First-principles data

crystal	space group	case	functional	remark	result	measured
KLiCdO2	C2/m	-	DFT-PBEsol	-	mean atomic volume 15.1 Å³ per atom	-
KCuF2	R-3m	-	DFT-r2SCAN	-	me* 1.17 mₑ	-
ilmenite-type ZnSiO3	R-3	-	PET-OMat-S (machine-learned potential)	-	mean atomic volume 9.3 Å³ per atom	ZnSiO3 (C2/c): volume 11.05 Å³/atom (diffraction)
K2CdSnS4	C2	-0.8% [010] uniaxial strain	DFT-r2SCAN	-	mean atomic volume 28.6 Å³ per atom	-
Pb5Mg2S5Se2	R3m	-	DFT-HSE06	-	ρ_calc 6.713 g cm⁻³; average nearest-neighbour interatomic distance 2.880 Å; lattice parameter a 4.104 Å; c-axis lattice parameter 71.38 Å; mean Mg-site bond distance (CN = 6) 2.788 Å	-
Ta5NbRh2	P-4m2	-	DFT-PBEsol	-	room-temperature resistivity 29.2 μΩ·cm	-
TaRuNiCu	Pmmm	-	DFT-PBEsol	-	formation energy from the elements -0.22 eV per atom	-
Ti2HfGa5	I4mm	-	DFT (LDA)	-	calculated bandgap energy 0.00 eV	-
K4IClBr2	I-4	+2.25% (001) biaxial strain, out-of-plane dimension fixed	HSEsol	-	calculated bandgap energy 4.89 eV	-
HfTi2V6Mn3	Immm	-	DFT-r2SCAN	-	Hf–neighbour distance averaged over the 14 closest atoms 2.816 Å	-
Ga2Al4N5P	P3m1	(11-20)-plane biaxial strain: +2.25%	HSEsol+SOC	-	calculated bandgap energy 0.00 eV	-
Ru2Co2Ni	P2/m	-2% biaxial strain in the (001) plane	DFT-PBEsol	-	magnetic moment per atom 0.71 μB/atom	-
InAlBP3	Pmn21	-	DFT-r2SCAN	-	me* 0.37 mₑ	-
BaMoO4	P21/m	-	DFT-r2SCAN	without LO-TO splitting	highest-frequency Γ mode without LO–TO splitting 913 cm⁻¹	BaMoO4 (I41/a): highest zone-centre phonon 892 cm⁻¹ (spontaneous Raman)
Mg3PbSe4	I-42m	-	DFT (LDA)	-	me* 0.48 mₑ	-
Ga7P2As5	R3m	-	DFT-r2SCAN	-	softest optical mode frequency at q = 0 (negative if unstable) 38.16 cm⁻¹; average κL at 300 K 34.23 W/m·K; lattice thermal conductivity perpendicular to the c axis at 300 K 36.77 W/m·K; average lattice thermal conductivity of the isotopically pure crystal at 300 K 35.00 W/m·K	-
L12 ZrAl3	Pm-3m	on the lattice of ZrPt3	DFT-HSE06	-	electronic density of states near the Fermi level (within about 0.2 eV) 0.435 states/eV per atom; average band velocity magnitude at EF 7.411 10⁵ m/s	-
Pd2GeSb	Pmc21	-	vdW-DF-cx	-	calculated bandgap energy 0.00 eV	-
LaPdAs2	R-3m	-	PET-MAD-S 1.6 (machine-learned potential)	doubtful: it relaxed to a cell whose proportions differ from the given one's by over 8%	formation energy from the elements -0.88 eV per atom	-
MgZn3O4	P3m1	-	rigid-ion Morse (force field)	-	mean atomic volume 11.7 Å³ per atom	-
TaRuIrCo	Pmmm	-	DFT-r2SCAN	-	electron-phonon coupling strength λ 0.354; electron MFP at 300 K 7.792 nm	-
CuAlF6	R-3	-	DFT-PBEsol	without LO-TO splitting	highest-frequency Γ mode without LO–TO splitting 603 cm⁻¹	-
Ca2PF	Pmmn	(001)-plane biaxial strain: +2%	r²SCANh	-	mean atomic volume 21.6 Å³ per atom	-
Sc4MgAg	P4/mmm	-	DFT (LDA)	doubtful: it relaxed to a cell whose proportions differ from the given one's by over 8%	formation energy from the elements -0.09 eV per atom	-